In the lab, MgMoO4 (C2/m) shows an optical gap of 4.97 eV (the energy at which the edge's Urbach tails converge, from 100 to 500 K, by optical absorption, on a single crystal). We ran HSE06 hybrid DFT on wolframite-type MgMoO4 (P2/c) and found that its calculated E_gap is 3.95 eV. When C6 Cd1 Te4 Tl1 Zr12 (P3) is calculated with r2SCAN meta-GGA, the calculated E_gap is 0.00 eV. We ran G0W0 with spin-orbit coupling on Ca1 La2 O12 W2 Y2 (C2/m) and found that its calculated E_gap is 3.30 eV. We ran HSE06 hybrid DFT on Tl2TiO5 (thallium titanium oxide) (Pnma) and found that its calculated E_gap is 1.92 eV. When Al2 Cu2 Hg1 Te10 Zn5 (C2) is calculated with r2SCAN+rVV10, the calculated E_gap is 1.33 eV. We ran HSEsol on As15 Be1 In15 Se1 (Cm) and found that its calculated E_gap is 0.61 eV. When LiTlZn2O4 (lithium thallium zinc oxide) (Pmn21) is calculated with DD-RSH-CAM with spin-orbit coupling, the calculated E_gap is 2.92 eV. When W2Pb (I4/mmm) is calculated with r2SCAN meta-GGA, the calculated E_gap is 0.00 eV. When Ge1 S4 Th1 (I41/a) is calculated with HSE06 hybrid DFT, the calculated E_gap is 1.60 eV. We ran HSE06 hybrid DFT on CdBeF4 (cadmium beryllium fluoride) (I41/amd) and found that its calculated E_gap is 7.39 eV. We ran r2SCAN meta-GGA on C12 F9 Hf8 Zr8 (R3) and found that its calculated E_gap is 0.00 eV. As measured, GeTe (amorphous) has an optical gap of 0.7 eV (298 K, Tauc gap). We ran r2SCAN meta-GGA on rock-salt GeTe and found that its calculated E_gap is 0.18 eV.